According to PBE, the Pt$_{3}$Se$_{2}$Te$_{4}$(010) surface (Cm, monoclinic) (thickness t = 4.0 Å) has a conduction band minimum below the vacuum level of 4.28 eV.
According to HSE03, the ordered In$_{0.6}$Al$_{0.4}$As(11$\bar{2}$0) surface (R3m, rhombohedral) (thickness t = 8.4 Å) has a theoretical smallest valence-to-conduction band gap at the same k-point of 1.691 eV.
At the PBEsol level, the 4H-copper(0001) surface (P6$_{3}$/mmc, hexagonal) (thickness t = 4.1 Å) shows a surface energy σ of 1.58 J m-2. In the lab, Cu (Fm-3m) shows a mean surface energy of 1.7 J/m² (approximate, solid-vapour).
At the PBE0@PBE level, rutile SnO2 (P42/mnm) shows a theoretical electronic band gap of 3.55 eV. When it is measured, the band gap is 3.5 eV (rutile).
At the LDA level, Ba$_\text{Sr}^{0}$ in BaSr$_{2}$Hf$_{3}$O$_{9}$ (P4/mmm, tetragonal) (supercell of 30 atoms) shows a theoretical largest energy gap near the Fermi level of 3.499 eV and a theoretical ε(lowest unoccupied) − ε(highest occupied) of 3.499 eV.
At the LDA level, Pb$_{3}$Si$_{2}$GeCl$_{18}$ (R32, rhombohedral) (remark: doubtful: it includes the strain energy of another functional's geometry) shows an energy relative to the composition-weighted average of PbGeCl$_{6}$ and PbSiCl$_{6}$ in their P312 forms of 0.018 meV/atom.
At the r2SCAN level, the O3-potassium chromium disulfide(11$\bar{2}$0) surface (thickness t = 5.4 Å) shows a magnetic moment per atom of 0.58 Bohr magnetons per atom.
At the AM05 level, CrNi$_{2}$S$_{4}$ (Fd$\bar{3}$m, cubic) shows a N(E) within ~0.4 eV of E$_{F}$ of 0.622 states/eV per atom.
At the PBEsol level, AlGa2N3 (Cmc21) shows a theoretical electronic band gap of 2.64 eV. As measured, AlGa2N3 (alloy, P63mc) has a band gap of 4.09 eV (film, photoluminescence peak).
According to r2SCAN, a neutral Si-on-Ge antisite (site 1 of 5) in SiGe (P1) (30-atom cell, Si-rich) (remark: doubtful: it includes the strain energy of another functional's geometry) has a defect formation energy of 0.02 eV.
At the SCAN level, HfGeO4 (Cmmm) shows an electron effective mass m* of 0.33 m₀.
At the r²SCAN+D3(BJ) level, I$_\text{Se}$ (3-fold site) in BiSbSeTe$_{2}$ (Cm, monoclinic) (1 out of 6) shows a lattice constant a of 7.553 Å, a unit cell dimension b of 4.275 Å, a c lattice constant of 20.40 Å, a doped-site bond distance d$_{avg}$, averaged over the 3 nearest neighbours of 3.238 Å and a ΔV$_{atom}$/V$_{atom}$ of 2.970 %.
At the MEAM (force field) level, Mn3Fe4 (R-3m) shows a bulk modulus B$_{0}$ of 150 GPa.
At the LDA level, a two-dimensional structure of ordered GaTe$_{0.5}$Se$_{0.5}$ (P3m1, trigonal) (layer count 2) (remark: doubtful) shows an E$_{vac}$ − E$_{VBM}$ of 5.03 eV.
At the r2SCAN level, Zr substituting for W in WMoN2 (P63/mmc) (1 in 8) shows a N(E) within ~0.4 eV of E$_{F}$ of 0.382 states/eV per atom.
According to PBE, the ordered Sn$_{0.8}$Ge$_{0.2}$Se$_{0.2}$Te$_{0.8}$(11$\bar{2}$0) surface (R3m, rhombohedral) (thickness t = 4.4 Å) has a surface energy σ of 0.16 J m-2.
At the r2SCAN level, the ordered Cd$_{0.2}$Hg$_{0.8}$Se$_{0.8}$Te$_{0.2}$(010) surface (Imm2, orthorhombic) (thickness t = 9.0 Å) (remark: doubtful: it includes the strain energy of another functional's geometry) shows a surface energy σ of 0.19 J m-2.
According to HSE06, dolomite (CaMgC$_{2}$O$_{6}$) has a theoretical electronic band gap of 7.16 eV.
At the PBE+D3(BJ) level, copper indium telluride (CuInTe$_{2}$) (P$\bar{4}$m2, tetragonal) shows an average volume per atom of 26.7 Å3/atom. Experimentally, CuInTe2 (I-42d) has a volume of 29.33 Å³/atom (diffraction).
According to PBEsol, v$_\text{O}^{0}$ (next to 2 Zr) in Ba$_{2}$ZrSnO$_{6}$ (P4/mmm, tetragonal) (supercell of 30 atoms) has an average nearest-neighbor outward relaxation at the defect site of -0.001 Å and a max. displacement of host atoms of 0.062 Å.
According to LDA, S$_\text{As}$ (site 1 of 3) in ordered GaP$_{0.5}$As$_{0.5}$ (Pm, monoclinic) (1 out of 6) has a theoretical largest energy gap near the Fermi level of 0.588 eV and a theoretical ε(lowest unoccupied) − ε(highest occupied) of 0.000 eV. As measured, undoped GaP0.5As0.5 (alloy, F-43m) has a band gap of 2.0 eV (300 K).
According to PBE, the FeNi$_{3}$B$_{4}$(010) surface (Amm2, orthorhombic) (thickness t = 5.7 Å) (remark: doubtful: it includes the strain energy of another functional's geometry) has a surface energy σ of 2.78 J m-2.
According to optB88-vdW, platinum disulfide (PtS$_{2}$) (P$\bar{3}$m1, trigonal) (remark: doubtful: it relaxed to a cell whose proportions differ from the given one's by over 8%) has an average volume per atom of 19.0 Å3/atom. Measurements on it find a volume of 18.26 Å³/atom (diffraction).
At the PBE level, Te$_\text{Cl}$ in rock-salt potassium chloride (Fm$\bar{3}$m, cubic) (1 out of 16) shows a net magnetic moment of the simulation cell (spin only) of 0.998 Bohr magnetons and a largest local spin magnetic moment μ$_{spin}$ of 0.427 Bohr magnetons.
At the PBEsol level, the alpha-quartz germanium dioxide(0001) surface (thickness t = 5.7 Å) shows a mean nearest-neighbour (NN) spacing of 1.701 Å, a slab thickness between the outermost nuclei of 4.824 Å and a minimum atomic pair distance r$_{min}$ of 1.632 Å.
At the r2SCAN level, the Si$_{2}$CGe(11$\bar{2}$0) surface (P3m1, trigonal) (thickness t = 8.6 Å) shows a conduction band minimum below the vacuum level of 4.53 eV.
According to PBEsol, HgZn$_{2}$SeTe$_{2}$ (P3m1, trigonal) (remark: without LO-TO splitting) has a highest-frequency Γ mode without LO–TO splitting of 192 cm^-1.
According to MACE-MPA-0 (machine-learned potential), v$_\text{Li}^{0}$ in LiAgCl$_{2}$ (P3m1, trigonal) (vs. pure elements, 36 atoms/cell) has a defect formation energy of 3.10 eV.
According to HSE06@PBE, a sheet of InGaSe2 (P-3m1) (3 layers) (remark: doubtful) has an E$_{vac}$ − E$_{VBM}$ of 5.70 eV.
According to SevenNet-l3i5 (machine-learned potential), As$_\text{i}^{0}$ in RbZn$_{4}$As$_{3}$ (P4/mmm, tetragonal) (vs. pure elements, 32 atoms/cell) has a defect formation energy of 1.21 eV.
According to PBEsol, RuCoNiGe$_{6}$ (Imm2, orthorhombic) has an average volume per atom of 15.4 Å3/atom.
At the LDA level, Cd4SSe3 (Cm) shows a lattice constant a of 15.56 Å, a unit cell dimension b of 4.211 Å, a c lattice constant of 7.288 Å and a lattice parameter β (conventional cell) of 117.9 degrees.